First-principles data

Q: What does AM05 give for TiCu3 [Pmmn] (-2% uniaxial strain along [010])?
A: The theoretical energy band gap is 0.00 eV.

Task: estimate the GW (G0W0 from r2SCAN) result for RbKAu2C4 [I4/mmm].
Answer: theoretical energy band gap 3.55 eV

Q: What does B3PW91 give for LiZrIrSn [F-43m]?
A: The theoretical energy band gap is 2.61 eV.

Q: What does optB86b-vdW give for NiAuIn2 [P-3m1]?
A: The theoretical energy band gap is 0.00 eV.

Task: estimate the evGW0@r2SCAN result for Ca2AgO6I [R3] (+4.5% uniaxial strain along [1-100], other dimensions held).
Answer: theoretical energy band gap 3.71 eV

Q: What does GW (G0W0 from r2SCAN) give for ordered MgTe0.5Se0.5 [P4/mmm]?
A: The theoretical energy band gap is 1.92 eV.

Q: What does DFT (PBEsol) give for Hg4ZnSe2Te3 [R3m] (-3% biaxial strain in the (11-20) plane)?
A: The theoretical energy band gap is 0.00 eV.

Q: What does hybrid DFT (HSE06) give for HfAuGa [F-43m]?
A: The theoretical energy band gap is 0.85 eV.

Q: What does MS1 give for In4PAsSb2 [Pmm2] (at 1.5 GPa)?
A: The theoretical energy band gap is 0.00 eV.

Q: What does HISS give for tetragonal YC2 [I4/mmm] (-1% uniaxial strain along [110])?
A: The theoretical energy band gap is 0.00 eV.
In the lab, unstrained YC2 (I4/mmm) shows a band gap of 0 eV (a metal, no gap).

Task: estimate the r2SCAN+D3(BJ) result for InGaAlAs3 [P3m1] (+3% uniaxial strain along [0001], other dimensions held).
Answer: theoretical energy band gap 0.49 eV

Q: What does hybrid DFT (HSE06) give for ZrPdSn [P63mc]?
A: The theoretical energy band gap is 0.00 eV.

Task: estimate the vdW-DF2 result for CaSn2N2 [R-3m].
Answer: theoretical energy band gap 1.03 eV

Task: estimate the hybrid DFT (HSE06) result for Ti3Ru [Cmcm].
Answer: theoretical energy band gap 0.00 eV

Task: estimate the r2SCAN+rVV10 result for Ti3Fe2Zn [P4/mmm] (at 2.5 GPa).
Answer: theoretical energy band gap 0.00 eV

Task: estimate the hybrid DFT (HSE06) result for Na2YBiTe4 [P2/m] (-2% biaxial strain in the (100) plane).
Answer: theoretical energy band gap 2.04 eV